Calculated properties

r²SCAN predicts that orthorhombic GePN3 (Amm2, no. 38) (at the lattice parameters of SnPN3) has a lowest optical phonon at the zone centre (negative if imaginary) of 180.8 cm⁻¹.
GGA-PBEsol gives Cd2SSe (P-4m2) (+1.2% shear strain between [100] and [001]) a lowest optical phonon at the zone centre (negative if imaginary) of 46.67 cm⁻¹.
PET-OMAD-S (machine-learned potential) predicts that a two-dimensional crystal of lead monoselenide (PbSe) has a lowest optical phonon at the zone centre (negative if imaginary) of 139.0 cm⁻¹.
r²SCAN gives PtNi2 (I4/mmm) a lowest optical phonon at the zone centre (negative if imaginary) of 133.7 cm⁻¹.
PET-OMat-S (machine-learned potential) gives tetragonal Ca2TiVO6 (calcium titanium vanadium oxide) (P4/mmm, no. 123) a lowest optical phonon at the zone centre (negative if imaginary) of -184.7 cm⁻¹.
GGA-PBEsol gives h-ScN (P63/mmc) a lowest optical phonon at the zone centre (negative if imaginary) of 244.0 cm⁻¹.
PET-OMat-S (machine-learned potential) predicts that tetragonal ordered CuCoAs0.5Sb0.5 (P4mm, no. 99) has a lowest optical phonon at the zone centre (negative if imaginary) of 99.12 cm⁻¹.
r²SCAN gives γ-trigermanium tetranitride (Fd-3m, no. 227) a lowest optical phonon at the zone centre (negative if imaginary) of 155.2 cm⁻¹, a mean electronic relative permittivity of 6.312, a long-wavelength refractive index (mean over directions) of 2.512 and a birefringence (extraordinary less ordinary index) of 0.000. In experiments on it, the refractive index is 2.4 (Brillouin scattering combined with laser ultrasonics).
DFT-LDA gives tetragonal ordered SnPbSe1.5Te0.5 (P4/mmm, no. 123) a lowest optical phonon at the zone centre (negative if imaginary) of -56.53 cm⁻¹.
PET-OMat-S (machine-learned potential) gives InGaPBi (R3m) a lowest optical phonon at the zone centre (negative if imaginary) of 39.22 cm⁻¹.
GGA-PBE predicts that GeSi5N8 (Pm) (+1.5% uniaxial strain along [010]) has a lowest optical phonon at the zone centre (negative if imaginary) of 150.2 cm⁻¹.
GGA-PBE gives CoN (F-43m) (-3.6% uniaxial strain along [111]) a lowest optical phonon at the zone centre (negative if imaginary) of 604.0 cm⁻¹.
r²SCAN gives hexagonal ordered InGa0.5Al0.5O3 (P-6m2, no. 187) (+2% (0001) biaxial strain, out-of-plane dimension fixed) a lowest optical phonon at the zone centre (negative if imaginary) of 90.07 cm⁻¹.
SevenNet-l3i5+D3(BJ) (machine-learned potential) predicts that tetragonal ordered Cd0.5Hg0.5Se (P-4m2, no. 115) (biaxial ε_∥ = +1%, (001) plane) has a lowest optical phonon at the zone centre (negative if imaginary) of 24.78 cm⁻¹.
SevenNet-0 (machine-learned potential) gives wurtzite mercury(II) selenide a lowest optical phonon at the zone centre (negative if imaginary) of 17.23 cm⁻¹.
GGA-PBEsol gives rhombohedral ordered Sc0.5In0.5N (R-3m, no. 166) (under 12 GPa pressure) a lowest optical phonon at the zone centre (negative if imaginary) of 157.2 cm⁻¹ and a mean electronic relative permittivity of 8.757.